Ga3PAs2 (I-4m2) by PBE → volume 22.7 Å³ per atom
AlB2-type YB2 by LDA → volume 11.5 Å³ per atom [measured: volume = 12.12 Å³/atom (diffraction)]
InAlBN3 (P3m1) by MACE-MPA-0 (machine-learned potential) (remark: doubtful: the cell is unstable against strain in DFT) → elastic constant C11 180.2 GPa, elastic constant C12 221.3 GPa, elastic constant C13 82.92 GPa, elastic constant C33 377.0 GPa, elastic constant C44 53.25 GPa
LiMnO2 (R3m) by TPSS (remark: not the ground state) → net moment 1.00 μB per atom